Measurements on unstrained TiO2 (I41/amd) find a volume of 11.36 Å³/atom (diffraction).
Task: estimate the CHGNet 0.3.0+D3(BJ) (machine-learned potential) result for anatase TiO2 in I41/amd (-1.5% biaxial strain parallel to (001)).
Answer: cell volume per atom 11.4 Å³ per atom

Experimentally, GaN (P63mc) has an electron mass of 0.22 m_e (300 K, experimental literature value).
Task: estimate the LDA result for GaN in P63/mmc.
Answer: electron band mass 0.21 mₑ

Q: What does PBE give for CoAuSn8 in C222?
A: The density of states N(E) averaged over approximately EF ± 0.2 eV is 0.427 states/eV per atom.

Q: What does r2SCAN give for VN in Fm-3m (pressurized to 9 GPa)?
A: The density of states at the Fermi energy is 0.781 states/eV per atom and the avg. Fermi velocity vF is 4.823 10⁵ m/s.

Q: What does revPBE+D3(BJ) give for Al2PAs in R-3m?
A: The heat of formation is -0.32 eV atom⁻¹.

Q: What does PBE give for SiGe3O8 in C2?
A: The heat of formation is -1.89 eV atom⁻¹.

Task: estimate the PBEsol result for HoAgS2 in I41/amd (on the lattice of HoAgSe2).
Answer: maximum local spin moment 3.687 Bohr magnetons

Task: estimate the rev-vdW-DF2 result for NbZrV2Si4 in Pmm2 (remark: doubtful: it includes the strain energy of another functional's geometry).
Answer: heat of formation -0.33 eV atom⁻¹